## In3PAs2 (Imm2), (010) surface, 19.0 Å film
HSE06 hybrid DFT results
calculated bandgap energy: 1.40 eV
lab value: bulk In3PAs2 (alloy, F-43m): band gap 0.7 eV (0 K, transmission edge and photoluminescence)

## 3R-MoSe2, nanosheet, 3 layers thick
HSE06@PBE results
remark: doubtful
VBM depth below vacuum: 5.13 eV

## Tl3AsSe2S (Cm)
PET-OMat-S (machine-learned potential) results
ΔE_f: -0.32 eV per atom

## Sc3AlN4 (R-3m), (11-20) surface, film thickness 6.3 Å
GGA-PBE results
surface energy per unit area: 2.33 J/m2

## NiH (Fm-3m), (110) surface, film thickness 10.5 Å
revPBE results
remark: doubtful
N(E) within ~0.2 eV of E_F: 0.589 states/eV per atom

## C40 TaSi2 (P6222)
MACE-MPA-0 (machine-learned potential) results
ΔE_f: -0.49 eV per atom
lab value: formation enthalpy -119.2 kJ/mol (hexagonal)

## ZrIrNi2Si4 (Pm)
GGA-PBEsol results
mass density: 7.641 g cm⁻³
mean nearest-neighbour (NN) spacing: 2.362 Å
unit-cell edge length a: 5.344 Å
unit-cell edge length b: 3.640 Å
lattice parameter c: 11.54 Å
cell angle beta (conventional cell): 96.32 deg

## AlVO4 (P63mc), Zn substituting for Al, 1 in 6
GGA-PBE results
net spin magnetization integrated over the cell: 1.004 μ_B
maximum spin magnetic moment on a single atom: 0.064 μ_B

## CdZn3O4 (Amm2)
GGA-PBEsol results
remark: doubtful: the gap is so narrow that the bands may be inverted
electron effective mass m*: 0.09 m_0

## MoSeTe, neutral molybdenum-on-selenium antisite defect in a sheet, 36-atom supercell
GGA-PBEsol results
remark: doubtful
maximum spin magnetic moment on a single atom: 1.138 μ_B

## TiSnS4 (C2/m)
r2SCAN meta-GGA results
N(E) within ~0.2 eV of E_F: 0.109 states/eV per atom

## D023 ZrAl3 (I4/mmm), Ta substituting for Zr, 25% Ta
SCAN results
N(E) within ~0.4 eV of E_F: 0.266 states/eV per atom

## Ru5Rh2 (C2/m), (100) surface, 8.8 Å film
r2SCAN+SOC results
N(E) within ~0.2 eV of E_F: 1.211 states/eV per atom

## WTeO6 (R-3), tantalum-for-tellurium substitution, +1% biaxial strain in the (0001) plane (indexed on the ordered cell), 1 in 4
DFT-LDA results
remark: doubtful: the moment doesn't fit the electron count, so bands are partly filled on this k-mesh
net spin magnetization integrated over the cell: 0.735 μ_B
maximum spin magnetic moment on a single atom: 0.027 μ_B

## RbFe2Bi2 (I4/mmm), (101) surface, film thickness 7.0 Å
GGA-PBEsol results
calculated bandgap energy: 0.00 eV

## L12 TaCo3, (111) surface, film thickness 4.2 Å
GGA-PBE results
mean nearest-neighbour (NN) spacing: 2.450 Å
film thickness (nucleus to nucleus): 1.969 Å
shortest interatomic distance: 2.450 Å